Calculated properties

With MACE-MPA-0 (machine-learned potential), we obtain for MnFeCo3Ni3 (space group R-3m) a shear modulus (VRH average) of 91.83 GPa, a VRH-averaged elastic modulus E of 236.6 GPa, an elastic constant C11 of 327.7 GPa, an elastic constant C12 of 122.6 GPa, an elastic constant C13 of 100.1 GPa and an elastic constant C33 of 373.1 GPa.
With PET-OMat-S (machine-learned potential), we obtain for Li3In (space group Fm-3m) (lattice fixed to that of Li3Hg) a shear modulus (VRH average) of 15.65 GPa, a VRH-averaged elastic modulus E of 39.88 GPa, an elastic constant C11 of 39.23 GPa, an elastic constant C12 of 24.49 GPa, an elastic constant C44 of 25.78 GPa and a ν_VRH of 0.274.
Calculations on Ba3SnTi2O9 (space group Cmm2) with PBEsol yield a shear modulus (VRH average) of 93.82 GPa and a VRH-averaged elastic modulus E of 230.8 GPa.
Calculations on lonsdaleite germanium with MACE-MPA-0 (machine-learned potential) yield a shear modulus (VRH average) of 47.00 GPa, a VRH-averaged elastic modulus E of 117.1 GPa, an elastic constant C11 of 140.9 GPa, an elastic constant C12 of 49.76 GPa, an elastic constant C13 of 35.70 GPa and an elastic constant C33 of 167.8 GPa. In the lab, Ge (Fd-3m) shows a shear modulus of 54.8 GPa and a Young's modulus of 133 GPa (single crystal, 298 K, whisker, along its axis).
Calculations on ScTaB4 (space group Pmmm) with PET-OMAD-S (machine-learned potential) yield a shear modulus (VRH average) of 215.4 GPa and a VRH-averaged elastic modulus E of 488.4 GPa.
Calculations on KSrNb2O6 (space group P4/mmm) with MACE-MPA-0 (machine-learned potential) yield a shear modulus (VRH average) of 84.70 GPa, a VRH-averaged elastic modulus E of 216.4 GPa, a ν_VRH of 0.278, a polycrystalline longitudinal sound velocity of 7.393 km/s, a polycrystalline shear wave velocity of 4.103 km/s and a Debye temperature ΘD from the average sound velocity of 571.7 K.
Calculations on NaTlZn2F6 (space group Pmm2) with SevenNet-0 (machine-learned potential) yield a shear modulus (VRH average) of 25.58 GPa, a VRH-averaged elastic modulus E of 67.66 GPa, a ν_VRH of 0.323, a polycrystalline longitudinal sound velocity of 4.203 km/s, a polycrystalline shear wave velocity of 2.150 km/s and a Debye temperature ΘD from the average sound velocity of 296.4 K.
With PET-MAD-S 1.6 (machine-learned potential), we obtain for Si3Ge2Sn (space group P3m1) a shear modulus (VRH average) of 40.08 GPa, a VRH-averaged elastic modulus E of 100.8 GPa, an elastic constant C11 of 126.7 GPa, an elastic constant C12 of 42.75 GPa, an elastic constant C13 of 34.95 GPa and an elastic constant C33 of 144.0 GPa.
With PBEsol, we obtain for GdNiSb (space group F-43m) a shear modulus (VRH average) of 57.66 GPa, a VRH-averaged elastic modulus E of 144.5 GPa, an elastic constant C11 of 203.5 GPa, an elastic constant C12 of 44.35 GPa, an elastic constant C44 of 46.38 GPa and a largest local spin magnetic moment μ_spin of 6.807 μ_B.
With PET-OMat-S (machine-learned potential), we obtain for TlBiO3 (space group Pm-3m) a shear modulus (VRH average) of 50.33 GPa, a VRH-averaged elastic modulus E of 128.4 GPa, an elastic constant C11 of 191.5 GPa, an elastic constant C12 of 47.55 GPa, an elastic constant C44 of 39.47 GPa and a ν_VRH of 0.276.
Calculations on zinc-blende aluminum monophosphide (space group F-43m) with LDA yield a shear modulus (VRH average) of 47.46 GPa, a VRH-averaged elastic modulus E of 121.1 GPa, an elastic constant C11 of 132.8 GPa, an elastic constant C12 of 68.63 GPa and an elastic constant C44 of 61.73 GPa.
Calculations on Ga5AlP3As3 (space group Pmm2) with PET-OMat-S (machine-learned potential) yield a shear modulus (VRH average) of 43.41 GPa and a VRH-averaged elastic modulus E of 107.5 GPa.
With PBE, we obtain for ordered Sn0.5Ge0.5 (space group P6_3mc) a shear modulus (VRH average) of 28.67 GPa, a VRH-averaged elastic modulus E of 71.39 GPa, a ΔE (vs. Pmma phase) of -14.13 meV atom⁻¹, a ν_VRH of 0.245, an empirically predicted hardness HV of 4.330 GPa and a polycrystalline longitudinal sound velocity of 3.993 km/s.
Calculations on InAu2Sb3 (space group P3m1) with PET-OMAD-S (machine-learned potential) yield a shear modulus (VRH average) of 5.62 GPa, a VRH-averaged elastic modulus E of 16.33 GPa, an elastic constant C11 of 75.28 GPa, an elastic constant C12 of 59.72 GPa, an elastic constant C13 of 45.20 GPa and an elastic constant C33 of 64.83 GPa.
With EAM (force field), we obtain for TiCoAl2 (space group P3m1) (remark: doubtful: it relaxed to a cell whose proportions differ from the given one's by over 8%) a shear modulus (VRH average) of 33.55 GPa, a VRH-averaged elastic modulus E of 89.42 GPa, an elastic constant C11 of 157.4 GPa, an elastic constant C12 of 81.16 GPa, an elastic constant C13 of 51.80 GPa and an elastic constant C33 of 128.9 GPa.
With SevenNet-0 (machine-learned potential), we obtain for ordered Mg0.5Zn0.5GeO3 (space group R3) a shear modulus (VRH average) of 65.90 GPa, a VRH-averaged elastic modulus E of 174.3 GPa, an elastic constant C11 of 316.7 GPa, an elastic constant C12 of 140.4 GPa, an elastic constant C13 of 85.08 GPa and an elastic constant C33 of 246.6 GPa.
With MACE-MPA-0 (machine-learned potential), we obtain for Sr5Sb3O12 (space group P-1) a shear modulus (VRH average) of 57.08 GPa, a VRH-averaged elastic modulus E of 145.7 GPa, a ν_VRH of 0.276, a polycrystalline longitudinal sound velocity of 5.745 km/s, a polycrystalline shear wave velocity of 3.195 km/s and a Debye temperature ΘD from the average sound velocity of 431.7 K.
Calculations on ScYAl2N4 (space group Pm) with PET-MAD-S 1.6 (machine-learned potential) yield a shear modulus (VRH average) of 56.39 GPa and a VRH-averaged elastic modulus E of 151.0 GPa.
Calculations on ordered GaP0.5As0.5 (space group Pmn2_1) with PET-OMat-S+D3(BJ) (machine-learned potential) yield a shear modulus (VRH average) of 44.35 GPa, a VRH-averaged elastic modulus E of 110.8 GPa, a ν_VRH of 0.249, an empirically predicted hardness HV of 6.696 GPa, a polycrystalline longitudinal sound velocity of 5.294 km/s and a polycrystalline shear wave velocity of 3.059 km/s.
With PET-OMat-S (machine-learned potential), we obtain for AgCuAl3 (space group P3m1) a shear modulus (VRH average) of 20.73 GPa, a VRH-averaged elastic modulus E of 57.67 GPa, an elastic constant C11 of 131.0 GPa, an elastic constant C12 of 81.65 GPa, an elastic constant C13 of 56.29 GPa and an elastic constant C33 of 144.3 GPa.
Calculations on zinc-blende Si0.5Ge0.5 with PBE yield a shear modulus (VRH average) of 55.18 GPa, a VRH-averaged elastic modulus E of 132.8 GPa, an E − EWZ of -13.69 meV atom⁻¹, a ν_VRH of 0.204 and an empirically predicted hardness HV of 8.332 GPa.
Calculations on In4Al2As3Sb3 (space group C2) with MACE-MPA-0 (machine-learned potential) yield a shear modulus (VRH average) of 21.28 GPa, a VRH-averaged elastic modulus E of 55.68 GPa, a ν_VRH of 0.308, an empirically predicted hardness HV of 3.214 GPa, a polycrystalline longitudinal sound velocity of 3.910 km/s and a polycrystalline shear wave velocity of 2.059 km/s.
With bond-order (force field), we obtain for ordered Cd0.5Zn0.5Te (space group I-42d) a shear modulus (VRH average) of 20.36 GPa, a VRH-averaged elastic modulus E of 53.07 GPa, a ΔE (vs. P3m1 phase) of -15.12 meV atom⁻¹, a ν_VRH of 0.303, a polycrystalline longitudinal sound velocity of 3.499 km/s and a polycrystalline shear wave velocity of 1.859 km/s.
With GFN1-xTB (tight binding), we obtain for wurtzite indium mononitride a shear modulus (VRH average) of 28.54 GPa, a VRH-averaged elastic modulus E of 76.20 GPa, an elastic constant C11 of 118.8 GPa, an elastic constant C12 of 57.03 GPa, an elastic constant C13 of 52.34 GPa and an elastic constant C33 of 131.0 GPa. Experimentally, InN (P63mc) has a C12 of 104 GPa (298 K). Experimentally, InN (P63mc) has a C11 of 225 GPa (film, grazing-incidence inelastic x-ray scattering), a C13 of 108 GPa (film, grazing-incidence inelastic x-ray scattering) and a C33 of 265 GPa (film, grazing-incidence inelastic x-ray scattering).